Computed values

(100)-oriented As1 Cu1 Si1 Zr1 surface (space group P4/nmm), slab thickness = 5.5 Å / PBE (remark: doubtful: it includes the strain energy of another functional's geometry) / surface formation energy: 1.65 J m-2
(110)-oriented chalcopyrite ZnSnAs2 surface, slab thickness = 4.1 Å / optB88-vdW / electron affinity χ: 4.20 eV
SnF2 (space group P41212), (001) surface, 10.6 Å film / PBE / surface formation energy: 0.14 J m-2
SnGeBi4Se8 (space group Cm) / r²SCAN+D3(BJ) / mean atomic volume: 28.0 Å³ per atom
Br1 Cl1 Cs2 (space group P4/mmm), neutral V_Cl center, +1.2% biaxial strain in the (001) plane, 32-atom supercell / PBE / M_tot per cell: 1 Bohr magnetons / maximum spin magnetic moment on a single atom: 0.137 Bohr magnetons
MgNiO2 (space group P4/mmm) / LDA / DOS near EF (about ±0.4 eV): 0.427 states/eV per atom
beta-FeB (space group Pnma) / PW91 / magnetization M: 0.57 μB/atom [experimental value: saturation moment per atom = 0.56 μB (FeB type, bulk magnetic measurements)]
InGaAl2P4 (space group R3m) / PBE / theoretical bandgap energy: 1.30 eV
(11-20)-oriented H2 Pd2 Th1 surface (space group P6/mmm), slab thickness = 9.2 Å / r²SCAN / slab thickness d between the centres of the outermost atoms: 7.322 angstrom / min. internuclear distance: 1.809 angstrom
(001)-oriented O1 S1 Sn1 surface (space group P2_13), slab thickness = 5.7 Å / PBEsol / electron affinity χ: 5.45 eV
brezinaite (Cr3S4), (001) surface, slab thickness = 10.8 Å / PET-OMat-S (machine-learned potential) / surface formation energy: 1.24 J m-2
α-Ta2C (space group P-3m1), (10-10) surface, 16.1 Å film / r²SCAN / DOS near EF (about ±0.2 eV): 0.511 states/eV per atom
Cd1 O5 Zn4 (space group Cm), neutral V_Zn center (site 3 of 4), supercell size: 30 atoms, reference: pure elements / LDA (remark: doubtful: it includes the strain energy of another functional's geometry) / formation enthalpy: 6.24 eV
Ga3NPAs (space group Cm), (010) surface, 5.5 Å film / PBEsol / mean nearest-neighbour (NN) spacing: 2.076 angstrom / slab thickness d between the centres of the outermost atoms: 4.455 angstrom / min. internuclear distance: 1.861 angstrom
Al1 As1 Ga1 Sb1 (space group P3m1), neutral As_Sb center, -2% biaxial strain in the (0001) plane of the ordered structure, 36-atom supercell / LDA / theoretical widest DOS gap near the Fermi level EF: 0.344 eV / theoretical highest occupied to lowest unoccupied eigenvalue gap: 0.344 eV
(11-20)-oriented Mg1 Se2 Zn1 surface (space group P3m1), slab thickness = 6.2 Å / PW91 (remark: doubtful: it includes the strain energy of another functional's geometry) / surface formation energy: 0.41 J m-2
Al5 As2 P1 Sb2 (space group Cm), neutral Sb_Al center (next to 3 As and 1 Sb), supercell size: 30 atoms, reference: pure elements / r²SCAN (remark: doubtful: it includes the strain energy of another functional's geometry) / formation enthalpy: 2.49 eV
calcite-type InBO3 (space group R-3c) / HSE06@PBE / theoretical widest DOS gap near the Fermi level EF: 4.315 eV / theoretical highest occupied to lowest unoccupied eigenvalue gap: 4.315 eV [experimental value: band gap = 5.4 eV (powder)]
(100)-oriented Ge2 Ni1 Ti1 surface (space group Pmn2_1), slab thickness = 5.8 Å / r²SCAN / surface formation energy: 1.23 J m-2
(100)-oriented Ge1 Pt2 Si1 surface (space group Pmn2_1), slab thickness = 5.4 Å / PW91 (remark: doubtful: it includes the strain energy of another functional's geometry) / surface formation energy: 1.32 J m-2
Ge2SbAuTe5 (space group P3m1), (11-20) surface, 6.3 Å film / LDA (remark: doubtful: it includes the strain energy of another functional's geometry) / surface formation energy: 0.51 J m-2
B2 NiAl (space group Pm-3m) / PBE / lattice parameter a: 2.893 angstrom / crystal density: 5.875 g/cm^3 / mean nearest-neighbour (NN) spacing: 2.506 angstrom / min. internuclear distance: 2.506 angstrom [experimental value: a = 2.887 Å (298 K), density = 5.9 g/cm³ (B2)]
PbGeSi4 (space group P3m1), neutral Si vacancy (site 2 of 4), 24-atom cell, from the pure elements / r²SCAN / formation enthalpy: 0.18 eV
Hf1 S2 Se2 Sn1 (space group P3m1), neutral Se_S center (next to 3 Sn), supercell size: 24 atoms, reference: pure elements / PET-OMat-S (machine-learned potential) (remark: doubtful: it includes the strain energy of another functional's geometry) / formation enthalpy: 0.12 eV
(001)-oriented thenardite-type Ag2SO4 surface, slab thickness = 9.2 Å / LDA (remark: doubtful: it includes the strain energy of another functional's geometry) / surface formation energy: 0.67 J m-2
TaMo3S8 (space group P-6m2), Br substituting for S (site 3 of 4), 1 in 24 / rev-vdW-DF2 / DOS near EF (about ±0.4 eV): 0.324 states/eV per atom
O5 Ta1 V1 (space group P2/m) / r²SCAN (remark: doubtful: it includes the strain energy of another functional's geometry) / formation energy from the elements: -2.66 eV/atom
I1 Na1 (space group Fm-3m) / PBEsol / lattice parameter a: 6.403 angstrom / crystal density: 3.792 g/cm^3 / mean nearest-neighbour (NN) spacing: 3.202 angstrom / average nearest-neighbor distance around Na (CN = 6): 3.202 angstrom [experimental value: a = 6.46 Å (300 K), density = 3.67 g/cm³ (nominal density)]
(11-20)-oriented C3 Si2 Ta1 surface (space group P3m1), slab thickness = 7.9 Å / PBEsol / mean nearest-neighbour (NN) spacing: 1.874 angstrom / slab thickness d between the centres of the outermost atoms: 6.551 angstrom / min. internuclear distance: 1.785 angstrom
(010)-oriented Bi1 Br1 Cd1 O2 surface (space group P2_1/m), slab thickness = 8.4 Å / HSE06 / theoretical bandgap energy: 4.01 eV [experimental value: Bi1 Br1 Cd1 O2 (alloy, I4/mmm): band gap = 2.76 eV (nanostructure, diffuse reflectance)]
TiTaAl6 (space group P4/mmm), under +1% of biaxial strain in the (001) plane / PBE / DOS near EF (about ±0.4 eV): 0.325 states/eV per atom
Ge1 P6 Si2 Zn3 (space group P31m) / SevenNet-l3i5 (machine-learned potential) / mean atomic volume: 20.0 Å³ per atom